DFT results

According to LDA, Pt2CuZn (Fm-3m) has a formation energy from the elements of -0.37 eV per atom. At the r2SCAN+rVV10 level, VNb2TaC4 (P3m1, trigonal) shows a volume per atom of 12.2 A^3/atom. According to r2SCAN, ordered Cd0.25Zn0.75Te (Amm2, orthorhombic) has an average high-frequency dielectric constant of 7.817 and a mean long-wavelength refractive index of 2.796. According to HSE06, GaAlB2P4 (Amm2) (-3% biaxial strain in the (001) plane, other dimensions held) (remark: without LO-TO splitting) has an ω_max(Γ) of 737 1/cm. According to PBEsol, WV7 (I4/mmm, tetragonal) has an average DOS within approximately ±0.2 eV of the Fermi level of 1.530 states/eV per atom, an isotropic shear modulus μ (Hill approximation) of 48.30 GPa, a Young's modulus (Voigt–Reuss–Hill average) of 134.7 GPa, a C11 of 270.7 GPa, a C12 of 206.6 GPa and a C13 of 156.4 GPa. According to PBEsol, Ti6HfAl (P-6m2) has a volume per atom of 17.2 A^3/atom. At the HSE06 level, AlIn3N3Sb (P3m1, trigonal) shows a wavenumber of the lowest-lying optical phonon at the Brillouin zone centre (negative if imaginary) of 44.24 1/cm. According to r2SCAN, FeRuBaSe6 (P312, trigonal) (remark: doubtful: it relaxed to a cell whose proportions differ from the given one's by over 8%) has a volume per atom of 26.9 A^3/atom. According to r2SCAN, Al2AgSe3I (Cm, monoclinic) has a volume per atom of 27.7 A^3/atom. According to r2SCAN, SrOF (C2/m, monoclinic) has a m_e* of 1.06 m_0. According to OFR2, Ga3ZnY3Ge2 (P-62m, hexagonal) (remark: doubtful: it includes the strain energy of another functional's geometry) has a formation energy from the elements of -0.66 eV per atom. At the MACE-MPA-0+D3(BJ) (machine-learned potential) level, SnZnO3 (Amm2, orthorhombic) shows a wavenumber of the lowest-lying optical phonon at the Brillouin zone centre (negative if imaginary) of -43.58 1/cm. At the HSE06 level, Y2Se3 (P21/m) shows a computed min. direct gap of 2.102 eV. At the r2SCANh level, ZrTiGe2O8 (C222) shows a computed min. direct gap of 4.124 eV. At the HSE06 level, L12 ZrRh3 (Pm-3m) (+3.6% biaxial strain in the (111) plane) shows a volume per atom of 15.7 A^3/atom. Experimentally, unstrained ZrRh3 (Pm-3m) has a volume of 15.06 Å³/atom (diffraction). According to WC, SrCdO2 (P4/mmm) has a formation energy from the elements of -1.78 eV per atom. According to MACE-MPA-0 (machine-learned potential), RuZrK2O6 (Fm-3m, cubic) (remark: without LO-TO splitting) has an ω_max(Γ) of 775 1/cm. According to r2SCAN, Si3CSn2 (Imm2, orthorhombic) (-1.5% biaxial strain parallel to (100)) has an a-axis length of 3.844 Å, a b of 3.855 Å, a unit-cell parameter c of 16.40 Å, a D_calc of 4.560 g/cc, an average nearest-neighbour interatomic distance of 2.302 Å and a minimum first-shell distance around C of 2.113 Å. According to PBEsol, K2Al2P2S (C2/m) has a wavenumber of the lowest-lying optical phonon at the Brillouin zone centre (negative if imaginary) of 61.08 1/cm, an average high-frequency dielectric constant of 5.723, a mean κ_lat (T = 300 K) of 2.053 W/m-K, a directionally averaged lattice thermal conductivity at 300 K without isotope scattering of 2.057 W/m-K and a mean long-wavelength refractive index of 2.392. According to vdW-DF-C09, RbAgO2 (Pmmm) has a wavenumber of the lowest-lying optical phonon at the Brillouin zone centre (negative if imaginary) of 80.09 1/cm. At the r2SCAN level, Al5N3P2 (R3m) shows a formation energy from the elements of -0.91 eV per atom. According to AM05, AlCuGe (F-43m, cubic) has an average DOS within approximately ±0.2 eV of the Fermi level of 0.210 states/eV per atom and an avg. Fermi velocity v_F of 7.547 10⁵ m/s. According to HSE06, ordered ZnS0.75Se0.25 (P-4m2, tetragonal) (P = 16 GPa) has a wavenumber of the lowest-lying optical phonon at the Brillouin zone centre (negative if imaginary) of 49.26 1/cm. At the PET-OMAD-S (machine-learned potential) level, ordered Ga0.4Al0.6As (Imm2, orthorhombic) shows a θ_D^el of 339.4 K. According to PBEsol, ordered In0.25Al0.75P0.75As0.25 (Pmm2, orthorhombic) (P = 4.5 GPa) has a computed E_g of 1.18 eV. According to AM05, W3Ti2CN4 (P3m1, trigonal) has a computed E_g of 0.00 eV. According to PBEsol, BiSbO4 (Cmc2_1, orthorhombic) has a computed E_g of 2.22 eV. According to GLLB-SC, NiAs-type BaO (P63/mmc) has a computed E_g of 5.37 eV. In the lab, BaO (phase not stated) shows a band gap of 3.98 eV (2 K, direct, at X). According to N12, ZnKCsSiTe4 (I222, orthorhombic) has a formation energy from the elements of -0.54 eV per atom. According to PET-OMat-S (machine-learned potential), YIn4P5 (I-4m2) has a formation energy from the elements of -0.38 eV per atom. At the PBEsol level, ordered Ge0.6Si0.4 (R-3m, rhombohedral) shows a wavenumber of the lowest-lying optical phonon at the Brillouin zone centre (negative if imaginary) of 50.92 1/cm. At the PBE0+SOC level, ordered Hg0.4Zn0.6S0.8Se0.2 (I-4m2, tetragonal) shows a computed min. direct gap of 1.854 eV.